Calculated properties

Crystal, Symmetry, Case, Method, Remark, Result, expt.
orthorhombic Mn2CuSn, "Ama2, #40", -, PBEsol, -, magnetic moment per atom 1.09 μB/atom, -
triclinic TiVP4O14, "P1, #1", -, PBE, -, magnetic moment per atom 0.05 μB/atom, -
tetragonal TiNiSi2, "P4/mmm, #123", -, PBEsol, -, lattice parameter a 3.769 Å; lattice constant c 3.500 Å, -
Ta, -, "(001)-cut slab, ≈10 Å thick, Ta → Au substitution at the outermost Ta sites", SCAN, -, density of states N(E) averaged over approximately EF ± 0.2 eV 0.889 states/eV per atom, -
monoclinic ordered Hf0.5Zr0.5O2, "P2_1/c, #14", -, PBEsol, -, lattice parameter a 5.816 Å; b-axis lattice constant 4.838 Å; lattice constant c 5.815 Å; density 7.336 g/cc; average nearest-neighbour interatomic distance 2.085 Å; conventional unit-cell parameter β 112.6 degrees, -
monoclinic LiCoF4, "P2_1/c, #14", "(0 1 0) slab, 9.6 Å thick film", PBE+U, not the ground state, electron affinity χ 7.35 eV, -
tetragonal ZnO, "P4_2/mnm, #136", "neutral Zn self-interstitial (Zn(i)), 32-atom supercell at +3% (001) epitaxial strain", PBEsol, -, theoretical energy gap between occupied and unoccupied states 0.052 eV, -
SiP2, Pbam, "neutral Si vacancy (site 2 of 2), 48-atom cell", HSE06, "doubtful: the moment doesn't fit the electron count, so bands are partly filled on this k-mesh", theoretical largest energy gap near the Fermi level 0.511 eV; theoretical energy gap between occupied and unoccupied states 0.000 eV; total magnetization of the cell 1 Bohr magnetons; maximum local spin moment 0.131 Bohr magnetons, "undoped SiP2 (Pbam): optical gap = 1.89 eV (300 K, optical absorption)"
zinc-blende AlAs, F-43m, "(110) surface, 18.2 Å film", HSE06@PBE, -, electron affinity χ 4.11 eV, AlAs (F-43m): electron affinity = 3.5 eV (300 K)
orthorhombic TiSnS4, "Imma, #74", "(1 1 0) slab, 7.6 Å thick film", PBE, -, electron affinity χ 5.58 eV, -
monoclinic KMnS2, "C2/c, #15", "(0 0 1) slab, 9.7 Å thick film", PBE, doubtful, surface energy σ 0.52 J/m2, -
orthorhombic Sn3SbAs2, "Immm, #71", -, LDA, -, theoretical bandgap 0.00 eV, -